First-principles data

Q: What does revTPSS give for cubic ZnS (remark: without LO-TO splitting)?
A: The top optical phonon is 265 cm⁻¹.
Experimentally, it has a highest zone-centre phonon of 277 cm⁻¹ (Raman scattering at room temperature).